Computed values

Q: What does DFT-PBEsol give for tetragonal AlCo<sub>3</sub>Ti<sub>2</sub> [P4/mmm] (-2.25% equibiaxial strain in (001))?
A: The V/N is 12.1 A^3/atom.

Task: estimate the DFT-r2SCAN result for hexagonal BiIn<sub>2</sub>Pd<sub>6</sub>Sb [P-6m2].
Answer: V/N 19.4 A^3/atom

Task: estimate the PET-MAD-S 1.6 (machine-learned potential) result for tetragonal GeSe<sub>2</sub> [I-42d] (at 6 GPa).
Answer: V/N 22.9 A^3/atom

Task: estimate the DFT-PBEsol result for HfZrNiCo [F-43m].
Answer: V/N 15.5 A^3/atom

Q: What does MS-PBEl give for CaOsCoC2 [I-4m2]?
A: The V/N is 13.2 A^3/atom.

Q: What does DFT-r2SCAN give for Cd5 S1 Se1 Te3 [Cm, #8] (biaxially strained by +3% in the (001) plane)?
A: The V/N is 32.3 A^3/atom.

Q: What does WC give for AgSbTe2 [R-3m]?
A: The V/N is 27.1 A^3/atom.
Experiment gives AgSbTe2 (P4/mmm) a volume of 27.91 Å³/atom (293 K, diffraction).

Q: What does DFT-r2SCAN give for orthorhombic GeLaMn [Pmmn] (ferromagnetic alignment) (remark: doubtful: it relaxed to a cell whose proportions differ from the given one's by over 8%)?
A: The V/N is 23.1 A^3/atom.

Task: estimate the DFT-HSE06 result for Pd4In3 [R-3] (+0.75% uniaxial strain along [1-100]).
Answer: V/N 17.2 A^3/atom

Q: What does DFT-r2SCAN give for tetragonal Ge<sub>4</sub>SSe<sub>2</sub>Te [I-42m]?
A: The V/N is 27.8 A^3/atom.

Task: estimate the r2SCAN+D3(BJ) result for LiHg2AlSe4 [I-4].
Answer: V/N 25.6 A^3/atom

Q: What does PET-OMat-S (machine-learned potential) give for cubic SbSc [P2<sub>1</sub>3]?
A: The V/N is 23.6 A^3/atom.
In the lab, SbSc (Fm-3m) shows a volume of 24.87 Å³/atom (diffraction).

Task: estimate the DFT (LDA) result for trigonal Hg<sub>3</sub>Mg<sub>5</sub>S<sub>7</sub>Se [P3m1].
Answer: V/N 23.7 A^3/atom

Task: estimate the DFT-r2SCAN result for tetragonal CdMgSn<sub>4</sub>Y<sub>6</sub> [P4/mmm].
Answer: V/N 26.8 A^3/atom

Q: What does DFT-r2SCAN give for Ni2Pd4Ge3 [Amm2] (-1% biaxial strain in the (001) plane)?
A: The V/N is 14.0 A^3/atom.

Q: What does CHGNet 0.3.0 (machine-learned potential) give for tetragonal CSi<sub>7</sub> [I-42m]?
A: The V/N is 17.3 A^3/atom.

Task: estimate the DFT-HSE06 result for monoclinic FeGe<sub>2</sub>HfSc [C2/m].
Answer: V/N 16.5 A^3/atom

Q: What does PET-MAD-S 1.6 (machine-learned potential) give for rhombohedral CdPb<sub>6</sub>STe<sub>6</sub> [R3m] (-1% equibiaxial strain in (0001))?
A: The V/N is 32.5 A^3/atom.

Task: estimate the DFT-HSE06 result for monoclinic HgMg<sub>4</sub>PbSe<sub>4</sub>Te<sub>2</sub> [Cm].
Answer: V/N 30.7 A^3/atom

Q: What does HSE06+D3 give for rhombohedral HfSe<sub>6</sub>SnZr [R3]?
A: The V/N is 26.4 A^3/atom.

Task: estimate the DFT (LDA) result for SnGeS2 [P4/mmm].
Answer: V/N 20.9 A^3/atom

Task: estimate the DFT-r2SCAN result for monoclinic AgCo<sub>2</sub>In<sub>4</sub>Ti<sub>4</sub> [P2/m] (-1.2% equibiaxial strain in (001)).
Answer: V/N 17.3 A^3/atom

Task: estimate the PET-MAD-S 1.6+D3(BJ) (machine-learned potential) result for CsNaLiSb [P21/m].
Answer: V/N 36.4 A^3/atom

Task: estimate the HSE06+D3 result for monoclinic CF<sub>3</sub>I<sub>3</sub>Si [C2/m].
Answer: V/N 31.3 A^3/atom

Q: What does rVV10 give for C14H8S2 [P21/c]?
A: The V/N is 10.7 A^3/atom.
Measurements on it find a volume of 11.53 Å³/atom (293 K, diffraction).

Q: What does PET-OMAD-S (machine-learned potential) give for orthorhombic IrO<sub>8</sub>Ti<sub>2</sub>W [Cmm2] (-0.75% [001] uniaxial strain)?
A: The V/N is 10.6 A^3/atom.

Task: estimate the HISS result for hexagonal AuC<sub>2</sub>GeMo<sub>4</sub> [P-6m2] (-1.6% [11-20] uniaxial strain).
Answer: V/N 13.2 A^3/atom

Task: estimate the DFT-r2SCAN result for ScNi4Cu [F-43m].
Answer: V/N 12.3 A^3/atom

Q: What does PET-OMat-S (machine-learned potential) give for tetragonal Mo<sub>2</sub>Nb<sub>5</sub>TaW<sub>4</sub> [I4mm]?
A: The V/N is 17.1 A^3/atom.

Task: estimate the DFT-PBEsol result for TlYbO2 [R-3m].
Answer: V/N 15.7 A^3/atom

Task: estimate the SCAN result for tetragonal S<sub>3</sub>Se<sub>4</sub>Sn<sub>8</sub>Te [P4/mmm].
Answer: V/N 26.7 A^3/atom

Task: estimate the SevenNet-l3i5+D3(BJ) (machine-learned potential) result for monoclinic SSe<sub>3</sub>Sn<sub>2</sub> [C2/m] (ordered, space group C2/m, 39% unlike pairs).
Answer: V/N 30.9 A^3/atom